DFT results

At the r²SCANh level, HgMgSe2 (No. 8) shows a calculated bandgap energy of 1.5 eV.

At the DFT-HSE06 level, O4VY (No. 63) shows a calculated bandgap energy of 4.9 eV. Experimentally, O4VY (zircon, I41/amd) has a band gap of 3.8 eV (single crystal, optical absorption and reflectance).

According to DFT-HSE06, Mg3O5Zn2 (No. 139) (at 3 GPa) has a calculated bandgap energy of 4.1 eV.

According to DFT-HSE06, As3Ba5I3Ra (No. 8) has a calculated bandgap energy of 1.9 eV.

According to HISS, CaO2 (Immm) has a calculated bandgap energy of 5.4 eV.

According to r²SCAN+SOC, B2 AuMg (Pm-3m) (+0.75% biaxial strain in the (001) plane) has a calculated bandgap energy of 0.0 eV.

According to HSE06+D3(BJ), S5SeTaZr2 (No. 156) (with the lattice vectors of TaMo2S5Se) has a calculated bandgap energy of 0.0 eV.

At the PBEsol0 level, Hg2ZnSeTe2 (Imm2) (at 4.5 GPa) shows a calculated bandgap energy of 1.1 eV.

According to DFT-HSE06, B6CuNi5 (No. 8) has a calculated bandgap energy of 0.0 eV.

According to HSE03, AlGaLa2 (No. 5) has a calculated bandgap energy of 0.0 eV.

At the DFT (LDA) level, Br8MgPb2Zn (No. 12) (under uniaxial strain of -4.5% in the [010] direction) shows a calculated bandgap energy of 2.3 eV.

At the r²SCAN+D3(BJ) level, Rh2ZnIn (P4/mmm) (on the lattice of Rh2ZnAl) shows a calculated bandgap energy of 0.0 eV.